C6H13HgNO2Se (P21): theory against experiment

Volume
- lab: 11.13 Å³/atom (293 K, diffraction)
- calculated, r2SCAN+rVV10: 10.28 Å³/atom